{"formula": "AlCu", "sg": "P4/mmm", "xc": "PET-OMat-S (machine-learned potential)", "volume [Å³/atom]": 13.3, "lab value": "AlCu (C2/m): volume 14.03 Å³/atom (diffraction)"}
{"formula": "Zn2SSe", "sg": "P-4m2", "case": "biaxially strained by -0.75% in the (110) plane", "xc": "GGA-PBE", "hole mass (harmonic mean over directions) [m_e]": 0.316, "energy relative to the unstrained cell [meV/atom]": 0.683, "mean in-plane stress, positive in tension [GPa]": -0.623}
{"formula": "YSc2GaN4", "sg": "C2/m", "case": "ε_[001] = -2.4%, uniaxial", "xc": "r²SCAN", "mean electron mass [m_e]": 0.29}
{"formula": "TaWO4", "sg": "P-6m2", "case": "-1.5% biaxial strain in the (0001) plane", "xc": "GGA-PBEsol", "density of states within about 0.2 eV of the Fermi level [states/eV per atom]": 0.490}
{"formula": "tetragonal silicon disulfide", "sg": "I-42d", "case": "(001) in-plane biaxial strain of +1.5%, no out-of-plane cell relaxation", "xc": "DFT-LDA", "mean distance to the nearest neighbour [Å]": 2.136, "shortest distance from S to its first shell of neighbours [Å]": 2.136, "longest distance from S to its first shell of neighbours [Å]": 2.136}
{"formula": "Li4SrSe2Br2", "sg": "P4/mmm", "case": "ε_[110] = +1.5%, uniaxial", "xc": "GGA-PBE", "mean transverse strain [%]": -0.357}
{"formula": "RbCdSb", "sg": "P4/nmm", "case": "+2.4% biaxial strain in the (001) plane", "xc": "GGA-PBEsol", "mean in-plane stress, positive in tension [GPa]": 1.027}
{"formula": "Ti12In2TlSn", "sg": "P-6m2", "case": "+2.25% uniaxial strain along [0001]", "xc": "GGA-PBE", "remark": "doubtful: it includes the strain energy of another functional's geometry", "energy relative to the unstrained cell [meV/atom]": -1.204}
{"formula": "GeSi3O8", "sg": "C2", "case": "biaxially strained by -2.4% in the (001) plane", "xc": "PET-OMAD-S (machine-learned potential)", "volume [Å³/atom]": 14.0}
{"formula": "rutile ZnF2", "sg": "P42/mnm", "xc": "DFT-LDA", "lowest optical phonon at the zone centre (negative if imaginary) [cm⁻¹]": -46.05}
{"formula": "CuIn", "sg": "R-3m", "case": "pressurized to 10 GPa", "xc": "DFT-LDA", "density of states within about 0.2 eV of the Fermi level [states/eV per atom]": 0.328, "mean Fermi velocity [10⁵ m/s]": 12.15}
{"formula": "Sn2GePb5", "sg": "P3m1", "case": "ε_[0001] = -0.75%, uniaxial", "xc": "GGA-PBEsol", "lattice constant a [Å]": 4.717, "lattice constant c [Å]": 30.71, "density [g/cm³]": 7.554, "mean distance to the nearest neighbour [Å]": 2.845, "shortest distance from Ge to its first shell of neighbours [Å]": 2.747, "longest distance from Ge to its first shell of neighbours [Å]": 2.811}
{"formula": "Ti4Co5Ni", "sg": "P4/mmm", "xc": "r2SCAN+rVV10", "remark": "doubtful", "net moment [μB/atom]": 0.48}
{"formula": "hcp nickel", "xc": "EAM (force field)", "bulk modulus [GPa]": 176, "lab value": "Ni (fcc, Fm-3m): bulk modulus 176 GPa (commercial purity)"}
{"formula": "EuCoGe", "sg": "Pnma", "xc": "PBE+U", "net moment [μB/atom]": 2.34}
{"formula": "NaSbS3", "sg": "R3c", "xc": "HSE06@PBE", "computed band gap [eV]": 0.94}
{"formula": "YCd4AsO4", "sg": "P4/mmm", "xc": "GGA-PBE", "elastic constant C44 [GPa]": 30.08, "Poisson's ratio (Hill average)": 0.326, "longitudinal speed of sound in a polycrystal [km/s]": 4.402, "transverse speed of sound in a polycrystal [km/s]": 2.236, "elastic Debye temperature [K]": 287.9}
{"formula": "ZrTiN2", "sg": "P4/mmm", "xc": "r²SCAN", "remark": "without LO-TO splitting", "top optical phonon [cm-1]": 570}
{"formula": "monoclinic InSe", "sg": "C2/m", "xc": "PBEsol+D3", "volume [Å³/atom]": 24.9}
{"formula": "Sn2PtSSe5", "case": "sheet", "xc": "r²SCAN", "remark": "doubtful", "ionization energy [eV]": 5.98}
{"formula": "Sc4InN5", "sg": "I4/m", "case": "-1% biaxial strain in the (001) plane", "xc": "GGA-PBEsol", "volume [Å³/atom]": 11.3}
{"formula": "PbSnO2", "sg": "Pma2", "case": "+1% biaxial strain in the (001) plane", "xc": "DFT-LDA", "volume [Å³/atom]": 17.7}
{"formula": "InGaAsSb", "sg": "Pmm2", "xc": "GGA-PBE", "longest distance from Ga to its first shell of neighbours [Å]": 2.679}
{"formula": "LaAlO3 (LAO)", "sg": "P3m1", "xc": "GGA-PBEsol", "lowest optical phonon at the zone centre (negative if imaginary) [cm⁻¹]": 109.5, "mean electronic relative permittivity": 4.673, "long-wavelength refractive index (mean over directions)": 2.162, "birefringence (extraordinary less ordinary index)": -0.111, "lab value": "LaAlO3 (R-3c): refractive index 2 (single crystal, at 611 nm); LaAlO3 (phase not stated): electronic permittivity 4"}